Calculated properties

HISS run on chalcopyrite BeSnAs2 finished: calculated smallest direct gap = 1.783 eV
SevenNet-0 (machine-learned potential) run on BeCu2SnS4 (I-4) finished: volume = 18.7 Å³ per atom
DFT-HSE06 run on Ti2GaN (R-3m), +1.5% shear strain between [1-100] and [0001] finished: lowest optical phonon at the zone centre (negative if imaginary) = 128.1 cm⁻¹
DFT-PBEsol run on MgRuO4 (P2/c) finished: elastic Debye temperature = 560.0 K
MACE-MPA-0 (machine-learned potential) run on Li2TlAsS4 (I-42m) finished: elastic constant C44 = 9.67 GPa, Poisson's ratio (Hill average) = 0.317, longitudinal speed of sound in a polycrystal = 3.169 km/s, transverse speed of sound in a polycrystal = 1.642 km/s, elastic Debye temperature = 192.1 K
DFT-HSE06 run on CaAl2S4 (P-42m) (remark: without LO-TO splitting) finished: highest zone-center phonon frequency = 500 cm⁻¹
HISS run on MgAuGa (F-43m) (remark: without LO-TO splitting) finished: highest zone-center phonon frequency = 237 cm⁻¹
PBEsol+D3(BJ) run on Al2PSb (R3m), -1.5% biaxial strain in the (10-10) plane finished: calculated smallest direct gap = 0.296 eV
DFT-PBEsol run on AuSbO4 (C2/c) (remark: doubtful) finished: mean electron effective mass = 0.86 electron masses
PET-MAD-S 1.6 (machine-learned potential) run on CaInAlF6 (P312) finished: formation energy = -3.48 eV per atom
DFT-r2SCAN run on FePd2Cu (P4/mmm), -1.5% uniaxial strain along [001] finished: density of states within about 0.2 eV of the Fermi level = 0.593 states/eV per atom, mean Fermi velocity = 4.814 10⁵ m/s, spin polarisation near the Fermi level = -59.50 %, largest spin moment on one atom = 3.377 μB
DFT-PBEsol run on K2PBr5 (I4mm) finished: formation energy = -1.16 eV per atom
DFT-r2SCAN run on HfCoP (P-62m) finished: density of states within about 0.2 eV of the Fermi level = 0.564 states/eV per atom
DFT-PBEsol run on Al4PtNi (Cmmm) finished: lowest optical phonon at the zone centre (negative if imaginary) = 90.34 cm⁻¹
SCAN0 run on InAl2NAs2 (P3m1), -3% biaxial strain in the (0001) plane finished: calculated band gap = 0.80 eV
vdW-DF2 run on W2O2I5Br3 (P1) finished: formation energy = -1.10 eV per atom
SG4 run on FeB-type TiB finished: density of states within about 0.4 eV of the Fermi level = 0.536 states/eV per atom
DFT-PBEsol run on KGaGe (P63/mmc), on the lattice of KGaSi finished: lowest optical phonon at the zone centre (negative if imaginary) = 43.36 cm⁻¹
DFT-HSE06 run on SiS2 (Pna21), +1.5% biaxial strain in the (001) plane (remark: without LO-TO splitting) finished: highest zone-center phonon frequency = 579 cm⁻¹ [measured: unstrained SiS2 (bulk chain structure of edge-sharing tetrahedra, Ibam): highest zone-centre phonon 630 cm⁻¹ (Raman)]
rev-vdW-DF2 run on ZrPtGa2 (Cmcm) finished: density of states within about 0.4 eV of the Fermi level = 0.418 states/eV per atom
DFT-PBEsol run on TiNb2TaC4 (Pmm2) finished: formation energy = -0.75 eV per atom
DFT-HSE06 run on SrCd2PtPb (I4mm) finished: calculated band gap = 0.00 eV
DFT (LDA) run on ScVO4 (Cmcm) (remark: doubtful) finished: hole mass (harmonic mean over directions) = 1.879 m_e
PET-OMat-S (machine-learned potential) run on B2 TiCo (Pm-3m), +2.25% shear strain between [001] and [110] finished: energy relative to the unstrained cell = 1.402 meV/atom, shear stress = 1.496 GPa